Computed values

Within MACE-MPA-0 (machine-learned potential), CoRuAg3Cu3 (space group P2/m) is found to have a Hill shear modulus of 45.04 GPa, a VRH Young's modulus of 120.9 GPa, a maximum phonon frequency at Γ (simulation cell) of 237.4 cm-1, a ΔH_mix relative to Co₂Ag₃Cu₃ (R-3m) and Ru₂Ag₃Cu₃ (R-3m) of 4.656 meV atom⁻¹, a ν (Hill average) of 0.342 and a vL (polycrystal) of 4.410 km/s.
Within MACE-MPA-0 (machine-learned potential), Sc₄SiPS₂(1 0 0) surface (space group I-4m2) (5.2 Å slab) is found to have a surface formation energy of 0.71 J/m².
The (010) surface of Co3PdNi6 (space group P21/m) (7.0 Å film) was studied in r2SCAN meta-GGA, where its magnetic moment equals 1.06 μ_B/atom.
A (1 0 0)-oriented surface of Hf-Pd-Cu compound HfPd₂Cu (space group I4/mmm) (3.9 Å slab) was studied in r2SCAN+SOC (remark: doubtful), where its DOS within ~0.2 eV of EF equals 0.921 states/eV per atom.
Ba₈SbAs₃H₄ (space group I4mm) was studied in DFT (PBEsol), where its average volume per atom equals 28.3 Å³/atom.
Within r2SCAN meta-GGA, tetragonal SrSnO3 (space group I4/mcm) is found to have a theoretical E_gap of 2.51 eV. Measurements on SrSnO3 (Pnma) find a band gap of 4.0 eV (approximate value).
Within r2SCAN meta-GGA, ordered Mg₀.₇₅Zn₀.₂₅Se₀.₆₂₅S₀.₁₂₅Te₀.₂₅ (space group Fmm2) is found to have an E_form of -1.23 eV atom⁻¹.
A Ta-for-Hf substitution (TaHf) in barium hafnium nitride (BaHfN₂) (space group P4/nmm) (1 in every 8 substituted) was studied in HSE06 hybrid DFT (remark: doubtful: the k-mesh, or the interpolation on it, may be too coarse), where its theoretical width of the largest electronic gap close to EF equals 1.767 eV, its net spin magnetic moment per cell equals 0.000 μB and its maximum site-projected spin moment equals 0.000 μB. In experiments on undoped BaHfN2 (P4/nmm), the band gap is 2.17 eV (polycrystal, optical absorption edge).